Calculated properties

SG4 run on Sb3Te3O (P63/m), on the lattice of Sb3Se3O finished: theoretical energy band gap = 0.00 eV
HSE06 run on Hg4ZnS4Se (R3m), on the lattice of Cd4ZnS4Se finished: theoretical energy band gap = 0.71 eV
HSE06 run on NaBa₃Ta₂O₉ (P3̄m1, trigonal), sheared by +5.4% between the [11̄00] and [112̄0] axes finished: theoretical energy band gap = 0.00 eV
HSE12s run on Ta₂Nb₇ (C2/m, monoclinic), under 6 GPa finished: theoretical energy band gap = 0.00 eV
LDA run on Co₄Al₃Ge (Pmmm, orthorhombic) finished: theoretical energy band gap = 0.00 eV
r2SCAN run on potassium hexachlorotantalate(IV) (Fm3̄m, cubic), under biaxial strain of -0.5% in the (110) plane finished: theoretical energy band gap = 0.00 eV
HSE06 run on HfTaSeTe₃ (Pm, monoclinic) finished: theoretical energy band gap = 0.00 eV
PBEsol run on VAu₇ (I4/mmm, tetragonal), constrained to the VPd₇ lattice finished: theoretical energy band gap = 0.00 eV
HSE12s run on CsCuAs (C2/m, monoclinic), under biaxial strain of -1% in the (100) plane finished: theoretical energy band gap = 0.00 eV
LDA run on C₂N₂O₃ (Pnma, orthorhombic) finished: theoretical energy band gap = 2.47 eV
WC run on Ga₂Al₄AsP₅ (P3m1, trigonal) finished: theoretical energy band gap = 1.29 eV
r2SCAN run on GeSi₃C₃Sn (P3m1, trigonal) finished: theoretical energy band gap = 0.00 eV
LDA run on hafnium monosilicide (Cmmm, orthorhombic) finished: theoretical energy band gap = 0.00 eV
PBEsol run on Fe₇Mn₃ (P3m1, trigonal), sheared by +2.25% between the [0001] and [112̄0] axes finished: theoretical energy band gap = 0.00 eV
PBEsol run on ilmenite-type LiNbO3 (R-3), +1.8% shear strain between [1-100] and [0001] finished: theoretical energy band gap = 3.95 eV [lab value: unstrained LiNbO3 (trigonal, R3c): band gap 4.2 eV (single crystal)]
DD-RSH-CAM run on magnesium metagermanate (P2₁/m, monoclinic), under 4 GPa finished: theoretical energy band gap = 7.37 eV [lab value: MgGeO3 (Pbca) at ambient pressure: optical gap 5.68 eV (polycrystal, 295 K, diffuse reflectance)]